Computed values

rhombohedral IrRu3Sb9Te3 (R3) (temperature: 300, grain: 50) was studied in PBEsol, where its lattice thermal conductivity along c at 300 K by the Boltzmann equation in PBEsol equals 12.56 W/(m K).
Experiment gives TaKO3 (Pm-3m) a thermal conductivity of 13.1 W/(m K) (300 K). cubic TaKO3 (Pm-3m) (temperature: 300, grain: 20) was studied in PBEsol, where its lattice thermal conductivity along c at 300 K by the Boltzmann equation in PBEsol equals 11.66 W/(m K).
Within PBEsol, Cs4NiPdSbP3 (Amm2) (temperature: 300) is found to have a lattice thermal conductivity along c at 300 K by the Boltzmann equation in PBEsol of 0.17 W/(m K).
In experiments on BAs (F-43m), the thermal conductivity is 1300 W/(m K) (zincblende, single crystal, 298 K). Within PBEsol, cubic BAs (temperature: 300) is found to have a lattice thermal conductivity along c at 300 K by the Boltzmann equation in PBEsol of 1245.94 W/(m K).
Tl2Ta2Si3O12 (P213) (temperature: 300) was studied in PBEsol, where its lattice thermal conductivity along c at 300 K by the Boltzmann equation in PBEsol equals 0.72 W/(m K).